Simulation summary

the tantalum oxide Ta₂O₅ (space group Pmmn) (+0.75% (001) biaxial strain) was studied in PET-OMat-S (machine-learned potential), where its cell volume per atom equals 14 Å³/atom. In the lab, unstrained Ta2O5 (Pmmm) shows a volume of 12.73 Å³/atom (diffraction).
Al (space group Fm-3m) was studied in PBEsol, where its mass per unit volume equals 2.761 g cm⁻³, its average nearest-neighbor distance ⟨dNN⟩ equals 2.842 Å, its unit cell dimension a equals 4.019 Å and its average distance from the Al site to its 12 nearest neighbors equals 2.842 Å. Experimentally, Al (Fm-3m) has a density of 2.7 g/cm³ (cubic, 293 K) and a = 4.049 Å (fcc, powder XRD).
Within PBEsol+D3(BJ), KCuH2O2 (space group C2) is found to have a cell volume per atom of 13 Å³/atom.
Within PBE, the tungsten molybdenum nitride WMo₅N₆ (space group C2/m) ([100]–[001] shear strain: +1.12%) is found to have a calculated band-gap energy of 0.0 eV.
MnFe₂CoNi₈ intermetallic (space group Pmm2) (+1.6% (010) biaxial strain) was studied in r²SCAN, where its density of states within about 0.4 eV of the Fermi energy equals 0.577 states/eV per atom, its spin polarisation near the Fermi level equals -43.15 % and its maximum site-projected spin moment equals 3.645 Bohr magnetons.
Within PBEsol, Pb2ZrNbO6 (space group P4mm) is found to have a mass per unit volume of 8.259 g cm⁻³, an average nearest-neighbor distance ⟨dNN⟩ of 2.086 Å, a unit cell dimension a of 5.774 Å, a length of lattice vector c of 4.188 Å and a minimum pair distance r_min around Pb sites of 2.552 Å.
Al₃BN₄ (space group P4̄3m) (+3.6% (001) biaxial strain) was studied in PBE, where its hole conductivity effective mass (directional harmonic mean) equals 0.765 m_0.
Al2O3 (space group Pnnm) was studied in PBE, where its average electron effective mass equals 0.45 m_0.
the magnesium cadmium zinc oxide MgCdZnO₃ (space group P3m1) (-2% (0001) biaxial strain) was studied in PBEsol, where its unit cell dimension a equals 3.037 Å, its length of lattice vector c equals 7.821 Å, its mass per unit volume equals 6.648 g cm⁻³, its average nearest-neighbor distance ⟨dNN⟩ equals 2.146 Å, its minimum distance from Mg to its nearest neighbors equals 2.098 Å and its longest center-to-vertex distance in the Mg coordination polyhedron equals 2.114 Å.
A two-dimensional (2D) nanosheet of ZrSSe was studied in PET-MAD-S 1.6 (machine-learned potential), where its formation energy per atom equals -1.7 eV per atom.
Within PBE, the manganese platinum germanide MnPtGe (space group P6₃/mmc) (FM ordering) is found to have a cell volume per atom of 15 Å³/atom.
Within PBE+D3, CuAu-ordered InGaP2 (space group P-4m2) (remark: doubtful: it includes the strain energy of another functional's geometry) is found to have a formation energy per atom of -0.3 eV per atom.
Within r2SCAN+rVV10, the vanadium tin sulfide VSnS₄ (space group P3m1) is found to have a net magnetization of 0.2 μ_B/atom.
Within PBE, the tin silicide SnSi₃ (space group P4̄m2) is found to have a cell volume per atom of 24 Å³/atom.
Within non-SCC DFTB (tight binding), orthorhombic tridymite (SiO2) (space group C2221) is found to have a GH of 27.78 GPa and a polycrystalline Young's modulus (Hill) of 56.14 GPa. Experiment gives SiO2 (amorphous) a shear modulus of 30 GPa (quartz fiber). Experiment gives SiO2 (amorphous, vitreous) a Young's modulus of 73 GPa (298 K).
Within PBE, CaCuTiO4 (space group I4mm) is found to have a mass per unit volume of 4.565 g cm⁻³, an average nearest-neighbor distance ⟨dNN⟩ of 1.998 Å, a unit cell dimension a of 3.711 Å, a length of lattice vector c of 11.38 Å and an average distance from the Ca site to its 8 nearest neighbors of 2.443 Å.
Within MACE-MPA-0 (machine-learned potential), SmCo2Ge2 (space group I4/mmm) (-0.8% biaxial strain in the (001) plane) is found to have a strain energy of 1.070 meV per atom and an average in-plane stress (σxx + σyy)/2 (tensile > 0) of -1.310 GPa.
Within PET-OMat-S (machine-learned potential), the zirconium molybdenum ruthenium silicide Zr₂MoRu₃Si₃ (space group Amm2) (+2% [100] uniaxial strain) is found to have a cell volume per atom of 15 Å³/atom.
Within PBE, Ti2S3Te (space group P3m1) (remark: doubtful: it includes the strain energy of another functional's geometry) is found to have a formation energy per atom of -1.1 eV per atom.
Within PBEsol, MoReS2Te2 (space group Imm2) (-1% biaxial strain in the (001) plane) is found to have a calculated band-gap energy of 0.0 eV.
Within WC, GeSiO4 (space group I41/amd) is found to have a calculated band-gap energy of 1.6 eV.
Bi₃SbS₆ (space group R3m) was studied in LDA, where its lowest zone-center optical phonon frequency (negative if imaginary) equals 23.87 cm-1.
YGaAl2N4 (space group P2/m) was studied in PBEsol, where its average distance from the Ga site to its 6 nearest neighbors equals 2.208 Å.
CuSc intermetallic (space group Cmcm) was studied in PBEsol, where its mass per unit volume equals 5.271 g cm⁻³, its average nearest-neighbor distance ⟨dNN⟩ equals 2.648 Å, its unit cell dimension a equals 3.236 Å, its lattice parameter b equals 9.876 Å, its length of lattice vector c equals 4.278 Å and its average distance from the Sc site to its 13 nearest neighbors equals 3.028 Å.
the scandium aluminum nitride ScAlN₂ (space group C2/m) was studied in LDA, where its mass per unit volume equals 4.309 g cm⁻³, its average nearest-neighbor distance ⟨dNN⟩ equals 2.081 Å, its unit cell dimension a equals 9.961 Å, its lattice parameter b equals 3.002 Å, its length of lattice vector c equals 5.223 Å and its conventional unit-cell parameter β equals 99.46 °.
Within PET-OMAD-S (machine-learned potential), the cesium copper aluminum chloride Cs₂CuAlCl₆ (space group P4/mmm) is found to have a lowest zone-center optical phonon frequency (negative if imaginary) of -102.4 cm-1.
Within r²SCAN, HfSiO4 (space group P-3m1) is found to have a mass per unit volume of 3.382 g cm⁻³, an average nearest-neighbor distance ⟨dNN⟩ of 1.735 Å, a unit cell dimension a of 5.504 Å, a length of lattice vector c of 10.13 Å and an average distance from the Hf site to its 4 nearest neighbors of 1.902 Å. Measurements on HfSiO4 (tetragonal, I41/amd) find a density of 7 g/cm³ (298 K).
Within r2SCAN+rVV10, TiMo intermetallic (space group Pm3̄m) is found to have a density of states within about 0.2 eV of the Fermi energy of 1.716 states/eV per atom and a Fermi-surface average of vF of 4.270 10⁵ m/s.
Within PBE, Li2Zn (space group P6/mmm) (remark: doubtful) is found to have a Fermi-surface average of vF of 6.898 10⁵ m/s.
the aluminum indium gallium sulfide Al₂InGaS₆ (space group R3) was studied in SevenNet-0+D3(BJ) (machine-learned potential), where its cell volume per atom equals 18 Å³/atom.
SnHf₂SiO₈ (space group Imm2) was studied in HSE06@PBE, where its calculated band-gap energy equals 4.4 eV.
Within PBEsol, Mo4SeTe7 (space group P3m1) (+1% uniaxial strain along [1-100]) is found to have an average electron effective mass of 0.79 m_0.